Computed values

InAlSeTe [P3m1], 2D slab, N = 3 layers
functional: rev-vdW-DF2
remark: doubtful
electron affinity: 5.09 eV

Hf3S2Se3Te [P3m1]
functional: LAK
remark: doubtful
DOS near EF (about ±0.4 eV): 0.117 states/eV per atom

NbSSe, 2D slab
functional: DFT-PBE
remark: doubtful
DOS near EF (about ±0.4 eV): 0.688 states/eV per atom

Au2AgSn [P-6m2]
functional: PET-OMat-S (machine-learned potential)
C11: 73.22 GPa
C12: 73.28 GPa
C13: 65.50 GPa
C33: 137.3 GPa
C44: 22.39 GPa

PdCo2Si6 [P-3m1], (10-10) surface, d_slab = 6.5 Å
functional: DFT-r2SCAN
work function: 5.04 eV

PbPTe3, Se substituting for P (Se_P) in a sheet, 1-in-6 replacement
functional: DFT-r2SCAN
total magnetic moment per cell: 1 μ_B
maximum spin magnetic moment on a single atom: 0.129 μ_B

Mo2TaNbO8 [Cmm2]
functional: DFT-PBE
DOS near EF (about ±0.4 eV): 0.414 states/eV per atom
mixing enthalpy with respect to P-421m MoTaO4 and P-421m MoNbO4: -2.236 meV/atom

rutile-type ZrO2 [P42/mnm], Y substituting for Zr, 1 in 8
functional: optB88-vdW
remark: doubtful: it includes the strain energy of another functional's geometry
ΔE_sub: 2.26 eV

rutile TiO2 [P42/mnm], (110) surface, 13.0 Å film
functional: DFT-PBEsol
mean distance to the closest neighbouring atom: 1.868 Å
separation of the film's two opposite outermost atomic planes: 12.53 Å
shortest interatomic distance: 1.794 Å

CoPd [Pmmn]
functional: DFT-PBEsol
total magnetic moment per atom: 1.07 μ_B/atom
lab value: CoPd (Fm-3m): saturation moment per atom 1.16 μB (extrapolated to 0 K and infinite field, magnetic induction)

SrAgAs [P6_3/mmc], (11-20) surface, d_slab = 4.4 Å
functional: DFT (LDA)
valence band maximum below the vacuum level: 4.04 eV

Al4B4P5N3 [Imm2]
functional: DFT (LDA)
remark: doubtful: it includes the strain energy of another functional's geometry
formation enthalpy: -0.44 eV per atom

LaBi3 [Pm-3m]
functional: PET-MAD-S 1.6 (machine-learned potential)
formation enthalpy: -0.59 eV per atom

BaSr2P2O8 [R-3m], neutral vacant P site (Va_P), 26 atoms per supercell
functional: DFT-PBE
calculated largest eigenvalue gap in the neighborhood of the Fermi level: 0.519 eV
calculated electronic gap between occupied and empty levels: 0.000 eV

Ge2ZrTiO8 [C222]
functional: DFT-PBEsol
cell length a: 5.312 Å
unit cell dimension b: 9.957 Å
length of lattice vector c: 5.319 Å
density: 4.868 g/cm^3
mean distance to the closest neighbouring atom: 1.918 Å
average distance between Zr and its 6 nearest neighbours: 2.064 Å

HCdOCl [P6_3mc], (11-20) surface, d_slab = 3.7 Å
functional: DFT-r2SCAN
surface energy per unit area: 0.38 J/m2

cubic perovskite KBiO3 [Pm-3m]
functional: DFT-PBEsol
remark: doubtful
C11: 258.0 GPa
Poisson's ratio νH in the Hill approximation: 0.222
polycrystalline P-wave velocity: 5.517 km s⁻¹

FeB-type TiSi [Pnma], (100) surface, 9.7 Å film
functional: DFT-PBE
work function: 2.98 eV

Ti2HfVGe4Si4 [C222]
functional: DFT-r2SCAN
DOS near EF (about ±0.4 eV): 0.302 states/eV per atom

Al5InN6 [C2/m]
functional: DFT-PBEsol
shortest interatomic distance: 1.967 Å

TaZrS4 [P2/m], 2D slab, N = 4 layers
functional: DFT (LDA)
DOS near EF (about ±0.2 eV): 0.373 states/eV per atom

delafossite LaCuO2
functional: DFT-PBE
volume: 18.6 Å^3/atom
lab value: volume 18.10 Å³/atom (diffraction)

Ti3Nb2N5 [Immm], (001) surface, d_slab = 22.8 Å
functional: r²SCAN+rVV10
remark: doubtful: it includes the strain energy of another functional's geometry
surface energy per unit area: 3.00 J/m2

LaYO3 [P3m1]
functional: DFT-PBE
calculated band-gap energy: 4.04 eV

InAlPSb [R3m], (11-20) surface, 6.4 Å film
functional: PET-OMat-S (machine-learned potential)
surface energy per unit area: 0.37 J/m2

CsRbCl2 [P4/mmm], (110) surface, d_slab = 13.5 Å
functional: PET-OMat-S (machine-learned potential)
surface energy per unit area: 0.08 J/m2

BaMg2N2, thin (110)-oriented layer, film thickness ~11 Å, plane indexed on the ordered lattice
functional: PBE+D3(BJ)
DOS near EF (about ±0.2 eV): 0.092 states/eV per atom

α-W, (110) surface, d_slab = 9.0 Å
functional: DFT-PBE
DOS near EF (about ±0.2 eV): 0.702 states/eV per atom

GaAlN2 [P3m1], neutral vacant Ga site (Va_Ga) (site 1 of 2), 32 atoms per supercell, pure elements as reference
functional: DFT-PBE
remark: doubtful: it includes the strain energy of another functional's geometry
formation energy: 7.27 eV

WGeSi [Cm]
functional: DFT-PBEsol
formation enthalpy: -0.22 eV per atom

α-quartz GeO2, neutral vacant Ge site (Va_Ge), 27 atoms per supercell
functional: DFT (LDA)
total magnetic moment per cell: 4 μ_B
maximum spin magnetic moment on a single atom: 0.824 μ_B

ZrWS3Se [P3m1], neutral S-on-Se antisite (S_Se), 24 atoms per supercell
functional: rev-vdW-DF2
DOS near EF (about ±0.4 eV): 0.199 states/eV per atom